- Co2WSi (Cm): r²SCAN net magnetic moment μ 0.27 Bohr magnetons per atom
- Ca2Ag3Pb (P-6m2): r²SCAN net magnetic moment μ 0.00 Bohr magnetons per atom
- Cd1 Lu1 Sb1 Te1 (P3m1, trigonal): HSE net magnetic moment μ 0.00 Bohr magnetons per atom
- Mn1 Pt1 Si1 (Pnma, orthorhombic): r²SCAN net magnetic moment μ 1.17 Bohr magnetons per atom; vs experiment: saturation moment per atom = 0.9667 μB (powder, in a saturating field, 1.8 K, SQUID magnetometry)
- Hf5 Si3 (P6_3/mcm, hexagonal): GGA-PBE net magnetic moment μ 0.00 Bohr magnetons per atom
- C2 Li7 Nd1 (P4/mmm, tetragonal): r2SCAN+rVV10 (remark: 4f moments left out) net magnetic moment μ 0.06 Bohr magnetons per atom
- Cs1 Cu1 Te3 Zr1 (P2/m, monoclinic): r2SCAN+rVV10 net magnetic moment μ 0.00 Bohr magnetons per atom
- ordered ThI2.5Br0.5Cl (P1, triclinic): r2SCAN+rVV10 net magnetic moment μ 0.00 Bohr magnetons per atom
- rock salt ZrC (Fm-3m, cubic): GGA-PBE net magnetic moment μ 0.00 Bohr magnetons per atom
- Li3BeO(PO4) (Pna21): r²SCAN net magnetic moment μ 0.00 Bohr magnetons per atom
- Na2CuAs (Cmcm): HSEsol net magnetic moment μ 0.00 Bohr magnetons per atom
- Cs1 Lu1 O8 S2 (P-3m1, trigonal): r²SCAN net magnetic moment μ 0.00 Bohr magnetons per atom
- Al2 Ba1 S4 (P4/nbm, tetragonal): r²SCAN net magnetic moment μ 0.00 Bohr magnetons per atom
- I7 Ta3 (Cmce, orthorhombic): rev-vdW-DF2 net magnetic moment μ 0.00 Bohr magnetons per atom
- Dion–Jacobson RbLaNb2O7 (P4/mmm, tetragonal): r²SCAN net magnetic moment μ 0.00 Bohr magnetons per atom
- Cl3 Co1 Tl1 (R-3c, rhombohedral): r2SCAN+U net magnetic moment μ 0.00 Bohr magnetons per atom